Computed values

With DFT (PBEsol), we obtain for the YAlN₂ (112̄0) surface in R3m (t_film = 5.1 Å) an electron affinity of 2.66 eV. With MEAM (force field), we obtain for the L12 Ni₃Mn (111) surface in Pm3̄m (t_film = 4.0 Å) a surface energy of 1.56 J/m2. Calculations on Sb substituting for Se (site 3 of 3) in a sheet of Hf2SnS3Se3 (1 in 9) with DFT (PBE) (remark: doubtful) yield a net spin moment of the cell of 0.429 μB and a largest spin moment on one atom of 0.032 μB. Calculations on the Sc₂AlN₃ (101̄0) surface in P3̄m1 (t_film = 5.4 Å) with DFT (PBEsol) yield an ionization potential of 5.01 eV. Calculations on CrMnTe2 in R3m with DFT-LDA (remark: doubtful: it includes the strain energy of another functional's geometry) yield a formation energy of 0.56 eV/atom. Calculations on the (11-20) surface of NbCu in P63/mmc (6.0 Å film) with DFT (PBE) yield a density of states within about 0.2 eV of the Fermi level of 1.045 states/eV per atom. Calculations on TiSTe in P3m1 with PBE+D3(BJ) yield a density of states within about 0.2 eV of the Fermi level of 0.430 states/eV per atom and a mean Fermi velocity of 3.270 10⁵ m/s. Calculations on a slab model of the (001) surface of TaSi₂ (with a thickness of about 8 Å) with DFT (PBEsol) yield a lattice constant a of 3.259 Å, a mean distance to the nearest neighbour of 2.545 Å and a height between the outermost atoms of 6.327 Å. With DFT-LDA, we obtain for a 2D slab of α-GeSe (3-layer stack) an ionization potential of 4.79 eV. Experiment gives GeSe (orthorhombic (GeS-type, Pnma)) an ionisation energy of 5.47 eV (photoemission). Calculations on the ordered ZnS₀.₅Se₀.₅ (112̄0) surface in R3m (t_film = 7.8 Å) with HSE06@PBE yield a computed smallest direct gap of 3.268 eV. Calculations on O'3-NaNiO₂ with DFT (PBEsol) yield a lattice constant a of 5.355 Å, a lattice constant b of 2.831 Å, a lattice constant c of 5.518 Å and a β of the conventional cell of 110.8 °. Experiment gives it a = 5.319, b = 2.845, c = 5.583 Å (Rietveld refinement of powder X-ray and neutron diffraction, on the paper's own axes). Calculations on a neutral Mg vacancy (site 1 of 2) in Mg3ZnO4 in Cmmm (32-atom cell) with DFT (PBE) yield a mean outward shift of the defect site's first shell of neighbours of 0.131 Å and a largest shift of a host atom of 0.151 Å. Calculations on the (0001) surface of hcp Co in P63/mmc (15.8 Å film) with DFT (PBEsol) yield a surface energy of 2.53 J/m2. In the lab, Co (β (HCP), P63/mmc) shows a mean surface energy of 2.1 J/m². With DFT (PBE), we obtain for Cu2InAlO4 in Pnnm an electron effective mass of 0.54 m_e. With DFT-LDA, we obtain for La3YAl4O12 in Im-3m (remark: doubtful: it includes the strain energy of another functional's geometry) a formation energy of -3.73 eV/atom. With PBEsol+D3, we obtain for ordered In₀.₅Ga₀.₅N in Pmn2₁ a volume of 13.3 Å³/atom. With r2SCAN+D3(BJ), we obtain for ordered SiS₀.₂₅Se₁.₇₅ in C2 (remark: doubtful: it includes the strain energy of another functional's geometry) a formation energy of -0.53 eV/atom. Calculations on the PtNiSi₂ (100) surface in Pmn2₁ (t_film = 7.0 Å) with DFT (PBEsol) yield a work function of 4.93 eV. With DFT (PBE), we obtain for Ag2P2TeS5 in Cm a volume of 26.1 Å³/atom. Calculations on the CuO (101) surface in P4₂/mmc (t_film = 7.6 Å) with DFT (PBEsol) yield a surface energy of 0.75 J/m2. Calculations on the CoNiAl₂ (001) surface in P2₁ (t_film = 4.6 Å) with DFT (r2SCAN) yield a density of states within about 0.2 eV of the Fermi level of 0.824 states/eV per atom. With PW91, we obtain for the (0001) surface of hcp Ag in P63/mmc (4.8 Å film) (remark: doubtful) a density of states within about 0.2 eV of the Fermi level of 0.288 states/eV per atom. Calculations on Ca2HfRuO6 in I4/m with DFT (PBE) yield a density of states within about 0.4 eV of the Fermi level of 0.284 states/eV per atom, a spin polarisation near the Fermi level of -77.32 % and a largest spin moment on one atom of 1.246 μB. With DFT (r2SCAN), we obtain for a substitutional Sb impurity at the Si site (Sb_Si) in ordered Pt₂Ge₀.₅Si₀.₅ in C2/m (1-in-4 replacement) a density of states within about 0.4 eV of the Fermi level of 0.259 states/eV per atom.